Calculated properties

CaLaAlO₄ (I4mm) / r²SCAN+rVV10 / E_form -3.5 eV per atom
CaLa₂Se₄ (I-42d) / r2SCAN meta-GGA / E_form -2.3 eV per atom
Fe₁₃Sn₃ (Pm-3m) / r2SCAN meta-GGA / E_form 0.1 eV per atom
tetragonal beta-Bi₂O₃ / HSEsol / E_form -1.2 eV per atom; vs experiment: Bi2O3 (P21/c): formation enthalpy = -573.9 kJ/mol, or -1.19 eV/atom
Li₂Fe₂W₃O₁₂ (Pbcn) / r2SCAN meta-GGA / E_form -2.1 eV per atom
ordered Mg₀.₅Hg₀.₅O (R-3m) / r²SCANh / E_form -1.7 eV per atom
Mn3Ga2Al2 (I4/mmm) / r2SCAN meta-GGA / E_form -0.2 eV per atom
ordered HgTe₀.₂₅Se₀.₇₅ (Pmm2) / HSE06+D3 / E_form -0.2 eV per atom
Mo₂₄ZnSi₇ (Im-3) / r2SCAN meta-GGA / E_form -0.3 eV per atom
TlTbSe₂ (R-3m) / rev-vdW-DF2 / E_form -1.4 eV per atom
Dy₄RuTe (Pnma) / r2SCAN meta-GGA / E_form -0.7 eV per atom
FePd₂ (P-3m1) / r2SCAN meta-GGA / E_form -0.1 eV per atom
Pd₈Pt₇SnF₄₈ (R-3) / r²SCAN0 / E_form -1.8 eV per atom
Fe₂Zn (Cmcm) / r2SCAN meta-GGA / E_form 0.0 eV per atom
SnSiSe4 (I-4) / r2SCAN meta-GGA / E_form -0.5 eV per atom
ScNi₂₇Si₂₆ (Pm-3m) / r2SCAN meta-GGA / E_form -0.3 eV per atom
As₂TeSe₂ (R-3m) / optB86b-vdW / E_form 0.0 eV per atom
TeSe₂O₆ (P2₁/c) / r²SCAN+rVV10 / E_form -0.8 eV per atom
CeNi (Cmcm) / r2SCAN meta-GGA / E_form -0.3 eV per atom; vs experiment: formation enthalpy = -60.6 kJ/mol, or -0.314 eV/atom (powder, high-temperature direct synthesis calorimetry)
Pd₄Au₃Bi (I4/mmm) / r2SCAN meta-GGA / E_form -0.2 eV per atom
Mn7Ge (I4mm) / r2SCAN meta-GGA / E_form 0.0 eV per atom
Ba3Cr2MoO9 (P63/mmc) / r2SCAN meta-GGA / E_form -2.8 eV per atom
La2Pt3Ge (R-3m) / r2SCAN meta-GGA / E_form -1.1 eV per atom
SbN (Cmc2₁) / r²SCAN+rVV10 / E_form 0.3 eV per atom